First-principles data

1. PbBiF₅ in C2/c: SevenNet-0 (machine-learned potential) volume per atom 21.6 A^3/atom
2. FeSi₂ in P4/mmm, (001) plane strained biaxially by -1.6%: MS2 volume per atom 12.0 A^3/atom [experimental value: unstrained FeSi2 (P4/mmm): volume 12.88 Å³/atom (diffraction)]
3. AuLaO₂ in P2₁/m: HSE06 volume per atom 19.3 A^3/atom
4. Ga₆N₂Sb₃As in P1: r2SCAN volume per atom 20.9 A^3/atom
5. Ti₂PtS₄Se₂ in C2/m: rVV10 volume per atom 20.8 A^3/atom
6. W3ZnCd2Al6 in Fmmm: HSE06 volume per atom 15.7 A^3/atom
7. KCdAs in P4/nmm: PET-MAD-S 1.6 (machine-learned potential) volume per atom 27.5 A^3/atom
8. Be2ZnCdS4 in Pm: r2SCAN volume per atom 18.0 A^3/atom
9. 1T-PdSe2 in P-3m1, +1% uniaxial strain along [0001]: HSE06 volume per atom 20.4 A^3/atom [experimental value: unstrained PdSe2 (Pbca): volume 21.20 Å³/atom (diffraction)]
10. Ca₃AsIBr₂ in P4/mmm: PBEsol volume per atom 30.2 A^3/atom
11. AgBi₃S₆ in P-1: PBEsol volume per atom 23.9 A^3/atom
12. Ta₄W in R-3m, -1.5% axial strain in the [11-20] direction: SOGGA volume per atom 17.1 A^3/atom
13. BaCu₂GeSe₄ in I222, (001) plane strained biaxially by -1.5%: HSE06 volume per atom 25.9 A^3/atom
14. MgZnO₂ in P-4m2, external pressure of 5 GPa: r2SCAN volume per atom 11.4 A^3/atom
15. GaB2NP2 in P3m1: PET-MAD-S 1.6 (machine-learned potential) volume per atom 11.7 A^3/atom
16. PbSi3CGe3 in Amm2, +2.25% biaxial strain in the (010) plane: HSE06 volume per atom 19.6 A^3/atom
17. NbRuSb half-Heusler: MACE-MPA-0 (machine-learned potential) volume per atom 19.7 A^3/atom
18. Ti₆HfNb₂In₃ in Cmmm: TM volume per atom 18.4 A^3/atom
19. Na₄RaP₂ in R-3m, -3% axial strain in the [1-100] direction: N12-SX volume per atom 25.2 A^3/atom
20. CaCd2Zn2Se5 in R3m: r2SCAN volume per atom 27.4 A^3/atom
21. Mg₄GeSe₅ in I4/m, (001) plane strained biaxially by +1.5%: PBEsol volume per atom 21.1 A^3/atom
22. PdSn₂ in Fm-3m, +3% axial strain in the [001] direction: MS0 volume per atom 22.3 A^3/atom [experimental value: unstrained PdSn2 (I41/acd): volume 21.37 Å³/atom (diffraction)]
23. β-W, (110) plane strained biaxially by -1.2%: HSE06 volume per atom 15.8 A^3/atom [experimental value: unstrained W (Pm-3n): volume 16.42 Å³/atom (diffraction)]
24. TiWIr₆ in P4/mmm: mBEEF volume per atom 13.9 A^3/atom